Computed values

optB86b-vdW run on trigonal RuIrPtCu in No. 156 finished: average volume per atom = 14.0 Å³ per atom
DFT (PBEsol) run on rhombohedral AlTaC2 in No. 166 finished: average volume per atom = 10.3 Å³ per atom
SCAN run on hexagonal RbO in No. 194 finished: average volume per atom = 20.4 Å³ per atom
DFT (PBE) run on hexagonal LiPd in No. 187 finished: average volume per atom = 14.1 Å³ per atom; vs measured: volume 13.70 Å³/atom (diffraction)
PET-OMat-S (machine-learned potential) run on orthorhombic WMoIrCu in No. 25 finished: average volume per atom = 14.6 Å³ per atom
DFT (PBE) run on trigonal MgHgSe2 in No. 156 finished: average volume per atom = 28.8 Å³ per atom
DFT (PBE) run on antifluorite K2Se, under 3 GPa finished: average volume per atom = 33.8 Å³ per atom; vs measured: K2Se (Fm-3m) at ambient pressure: volume 37.69 Å³/atom (diffraction)
PET-MAD-S 1.6 (machine-learned potential) run on hcp Cd finished: average volume per atom = 22.3 Å³ per atom; vs measured: volume 21.59 Å³/atom (diffraction)
SevenNet-0 (machine-learned potential) run on trigonal BeZnS2 in No. 156, under uniaxial strain of +2% in the [0001] direction finished: average volume per atom = 17.6 Å³ per atom
DFT (PBE) run on wurtzite CdS in No. 186 finished: average volume per atom = 25.9 Å³ per atom; vs measured: volume 25.12 Å³/atom (diffraction)
PET-OMat-S (machine-learned potential) run on zincblende GaAs, +3% (111) biaxial strain finished: average volume per atom = 25.0 Å³ per atom; vs measured: unstrained GaAs (F-43m): volume 22.59 Å³/atom (diffraction)
PET-OMAD-S+D3(BJ) (machine-learned potential) run on rhombohedral InAlO3 in No. 160 finished: average volume per atom = 10.8 Å³ per atom